{"compound": "B2 AlSc", "space_group": "Pm-3m", "system": "(110) surface, 16.6 Å film", "method": "RPBE", "DOS within ~0.2 eV of E_F [states/eV per atom]": 0.549}
{"compound": "ordered Zn0.5Cd0.5Se", "space_group": "P-4m2", "method": "LDA (VWN)", "theoretical energy band gap [eV]": 0.59, "experiment": "Zn0.5Cd0.5Se (alloy, F-43m): band gap = 2.1 eV (experimental value quoted from Adachi's 2009 compilation)"}
{"compound": "AsPTa", "space_group": "Cm", "method": "LAK", "DOS within ~0.4 eV of E_F [states/eV per atom]": 0.086}
{"compound": "Ga3In3Se5Te", "space_group": "Pm", "method": "SevenNet-l3i5 (machine-learned potential)", "polycrystalline shear wave velocity [km s⁻¹]": 1.800, "Θ_D (elastic) [K]": 203.8}
{"compound": "tin cadmium telluride (SnCdTe2)", "space_group": "R-3m", "method": "PET-OMat-S (machine-learned potential)", "cell volume per atom [Å3/atom]": 30.7}
{"compound": "manganese aluminum germanide (MnAlGe)", "system": "(001)-oriented slab, about 12 Å thick, with Ga for the outermost Al", "method": "DFT-PBE", "DOS within ~0.2 eV of E_F [states/eV per atom]": 0.441, "spin polarization near the Fermi level [%]": 12.26, "highest spin magnetic moment among all atomic sites [μB]": 2.340}
{"compound": "AsBrGa2", "space_group": "R3m", "system": "S_Br, under -0.5% of biaxial strain in the (0001) plane (on the ordered crystal's own axes), 25% S", "method": "rev-vdW-DF2", "length of lattice vector a [Å]": 4.024, "c-axis length [Å]": 22.97, "average distance from the impurity site to the 3 nearest atoms [Å]": 2.434, "change in average atomic volume [%]": -4.373}
{"compound": "AsCd2O6P", "system": "atomically thin sheet", "method": "DFT-PBEsol", "average nearest-neighbor distance [Å]": 1.782, "distance between the outermost atomic planes [Å]": 2.866, "length of lattice vector a [Å]": 5.371, "mean interatomic distance between phosphorus and its 3 nearest neighbouring atoms [Å]": 1.555, "mean interatomic distance between arsenic and its 3 nearest neighbouring atoms [Å]": 1.740}